Simulation summary

1. Cu2MgLa2 in P4/mbm: r²SCAN+rVV10 modulus of rigidity 17 GPa, Young's modulus 46 GPa
2. ordered ZnSe0.75S0.25 in P-43m: evGW0 from r²SCAN smallest direct gap from eigenvalue self-consistent GW0 3.05 eV
3. Ga2Pt3Tm (0001) surface in P63/mmc: r2SCAN workfunction 4.7 eV
4. SbSe2 (010) surface in C2/m, atoms: as cut: band alignment in G0W0 (on r²SCAN's bands) G0W0 ionization potential 5.73 eV, G0W0 electron affinity 4.70 eV
5. La2SbN in P4/nmm: r²SCAN+rVV10 crystallographic density D_x 6.40 g/cc, signed distance to the hull of all other phases (positive above) -39 meV per atom, cohesive energy per atom 5.62 eV/atom
6. Zn2CuTb in Cmcm: r2SCAN crystallographic density D_x 8.51 g/cc, signed distance to the hull of all other phases (positive above) 17 meV per atom, N(E_F) 0.47 per eV per atom
7. NiGdC2 in Amm2: r2SCAN modulus of rigidity 100 GPa, Young's modulus 248 GPa
8. Al2Ga2La (112) surface in I4/mmm: r2SCAN workfunction 3.9 eV
9. V5Se4S4 in C2/m: r²SCAN+rVV10 net magnetization 0.7 μB per atom
10. bcc tantalum, spin-unpolarized: r2SCAN bulk elastic modulus 204 GPa; vs measured: Ta (Im-3m): bulk modulus = 196.3 GPa
11. In6Ba11O3 in I4/mcm: r2SCAN bulk elastic modulus 33 GPa
12. PbSb2O6 in P-31m, (0001) surface: r2SCAN E_ads(H2O) on a metal or metalloid ion -0.67 eV, E_ads(NH3) on a metal or metalloid ion -0.60 eV, ΔΔE_ads(H2O − NH3) at a metal/metalloid ion site -0.07 eV
13. Ca2GaAl in Cmcm: r2SCAN average volume per atom 24 Å³ per atom
14. MgCuAgSiTe4 in I-4: r²SCAN+rVV10 net magnetization 0.0 μB per atom
15. La3SnO6 in R-3, interstitial O: r²SCAN, against HSE06's band edges acceptor energy level E_A measured from the top of the valence band 1.41 eV, trap depth of the deepest defect level, relative to the nearest band edge 1.41 eV
16. CdAg2SiS4 in Pc: G0W0 from r²SCAN calculated G₀W₀ gap 2.73 eV; vs measured: CdAg2SiS4 (Pmn21): band gap = 2.56 eV (powder, diffuse reflectance)